Simulation summary

Formula & Symmetry & Case & experiment & Theory & Result \\
\hline
L10 FeNi & - & -3% [110] uniaxial strain, lateral dimensions fixed & - & PET-OMat-S (machine-learned potential) & energy relative to the unstrained cell 6.906 meV/atom; uniaxial stress, positive in tension -6.461 GPa \\
In$_{2}$AlGaO$_{6}$ & Cm & - & - & DFT (PBEsol) & lattice constant a 12.13 Å; lattice constant b 3.125 Å; lattice constant c 6.393 Å; density 6.027 g/cm³; mean distance to the nearest neighbour 1.935 Å; β of the conventional cell 106.3 ° \\
wurtzite CdSe & P63mc & - & shear modulus 15.3 GPa, Young's modulus 50 GPa, C11 74.1 GPa, C12 45.2 GPa, C13 39.26 GPa (single crystal, 298 K) & DFT (PBEsol) & shear modulus (Hill average) 14.81 GPa; Young's modulus (Hill average) 40.58 GPa; elastic constant C11 72.96 GPa; elastic constant C12 44.47 GPa; elastic constant C13 37.97 GPa \\
rock-salt PbS & - & initially R3m & shear modulus 31.9 GPa (galena, 298 K, isotropic average), Young's modulus 71.5 GPa (galena), C11 127 GPa (rock salt, 300 K), C12 28.9 GPa (galena, 298 K), C44 24.8 GPa (cubic) & PET-MAD-S 1.6 (machine-learned potential) & shear modulus (Hill average) 27.44 GPa; Young's modulus (Hill average) 70.87 GPa; elastic constant C11 130.9 GPa; elastic constant C12 19.44 GPa; elastic constant C44 16.35 GPa; energy relative to the rocksalt structure -0.90 meV/atom \\
AlTaO$_{4}$ & C2/m & biaxially strained by -2% in the (001) plane & - & HSE06@PBE & computed band gap 6.04 eV \\
L12 Ni$_{3}$Si & - & - & - & SevenNet-0 (machine-learned potential) & lowest optical phonon at the zone centre (negative if imaginary) 130.3 cm⁻¹ \\
AuBe & R-3m & - & AuBe (P213): volume 12.71 Å³/atom (diffraction) & DFT (PBEsol) & volume 13.4 Å³/atom \\
CrFeO$_{3}$ & R3c & biaxially strained by -1% in the (0001) plane & - & DFT (PBE) & strain normal to the (0001) plane 0.972 % \\